DFT results

Be12Pt in I4/mmm (+1.5% uniaxial strain along [001]) was studied in DFT-PBEsol, where its D(E) averaged from about 0.4 eV below to about 0.4 eV above E<sub>F</sub> equals 0.152 states/eV per atom.

TaRuSe4 in P21/c was studied in DFT-PBE, where its D(E) averaged from about 0.4 eV below to about 0.4 eV above E<sub>F</sub> equals 0.599 states/eV per atom.

CuMg<sub>2</sub> in Fddd (+2% [010] uniaxial strain, lateral dimensions fixed) was studied in DFT (LDA), where its D(E) averaged from about 0.4 eV below to about 0.4 eV above E<sub>F</sub> equals 0.319 states/eV per atom.

CoNi<sub>2</sub>RuSi<sub>8</sub> in P4mm (under biaxial strain of -4.5% in the (100) plane) was studied in DFT-PBEsol, where its D(E) averaged from about 0.4 eV below to about 0.4 eV above E<sub>F</sub> equals 0.294 states/eV per atom, its strain energy E<sub>s</sub> equals 55.06 meV/atom and its mean in-plane stress (negative in compression) equals -15.42 GPa.

Within DFT-PBE, Pb<sub>7</sub>Pt<sub>4</sub>Sb in R3 is found to have a D(E) averaged from about 0.4 eV below to about 0.4 eV above E<sub>F</sub> of 0.513 states/eV per atom.

Within DFT-PBE, HfTiMo2S8 in C2/m is found to have a D(E) averaged from about 0.4 eV below to about 0.4 eV above E<sub>F</sub> of 0.553 states/eV per atom.

MgO<sub>8</sub>Re<sub>4</sub> in R-3m was studied in DFT-PBE, where its D(E) averaged from about 0.4 eV below to about 0.4 eV above E<sub>F</sub> equals 0.238 states/eV per atom.

Within WC, Nb<sub>2</sub>O<sub>8</sub>TiW in Pm (-0.5% [001] uniaxial strain) is found to have a D(E) averaged from about 0.4 eV below to about 0.4 eV above E<sub>F</sub> of 0.472 states/eV per atom.

C<sub>7</sub>Ge<sub>5</sub> in Cm (under biaxial strain of -2.25% in the (010) plane) was studied in GFN1-xTB (tight binding), where its D(E) averaged from about 0.4 eV below to about 0.4 eV above E<sub>F</sub> equals 0.138 states/eV per atom.

MoReS<sub>3</sub>Se in P3m1 (under biaxial strain of +2.4% in the (0001) plane) was studied in PBE+D3(BJ) (remark: doubtful), where its D(E) averaged from about 0.4 eV below to about 0.4 eV above E<sub>F</sub> equals 0.478 states/eV per atom and its spin polarization near E<sub>F</sub> equals 15.51 %.

Within BLYP, wolframite-type ferrous tungstate (+1.6% [001] uniaxial strain) is found to have a D(E) averaged from about 0.4 eV below to about 0.4 eV above E<sub>F</sub> of 0.485 states/eV per atom, a spin polarization near E<sub>F</sub> of -99.82 % and a maximum atom-resolved spin moment of 3.563 Bohr magnetons. In the lab, FeWO4 (P2/c) shows an ordered moment of 4.75 μB (for Fe, at 30 K, by neutron diffraction, on a powder).

Co<sub>11</sub>Ru in Pmm2 (under biaxial strain of -3% in the (001) plane) was studied in PW91, where its D(E) averaged from about 0.4 eV below to about 0.4 eV above E<sub>F</sub> equals 1.181 states/eV per atom, its spin polarization near E<sub>F</sub> equals -22.90 % and its maximum atom-resolved spin moment equals 1.576 Bohr magnetons.

Within DFT (LDA), MoReS<sub>4</sub> in P-3m1 (under 0.5 GPa) is found to have a D(E) averaged from about 0.4 eV below to about 0.4 eV above E<sub>F</sub> of 0.430 states/eV per atom.

HgMg<sub>2</sub>O<sub>4</sub>Zn in P4mm (ordered P4mm structure with 29% unlike-atom pairs) was studied in DFT (LDA) (remark: doubtful), where its D(E) averaged from about 0.4 eV below to about 0.4 eV above E<sub>F</sub> equals 0.062 states/eV per atom.

Within PBE+D3(BJ), Se<sub>6</sub>Te<sub>2</sub>V<sub>3</sub>Zr in Pm is found to have a D(E) averaged from about 0.4 eV below to about 0.4 eV above E<sub>F</sub> of 0.570 states/eV per atom, a spin polarization near E<sub>F</sub> of 30.23 % and a maximum atom-resolved spin moment of 1.252 Bohr magnetons.

Within DFT-r2SCAN, GeSiW in Ibam (+2.4% [010] uniaxial strain, lateral dimensions fixed) is found to have a D(E) averaged from about 0.4 eV below to about 0.4 eV above E<sub>F</sub> of 0.156 states/eV per atom, a strain energy E<sub>s</sub> of 10.58 meV/atom and a tension-positive uniaxial stress of 9.774 GPa.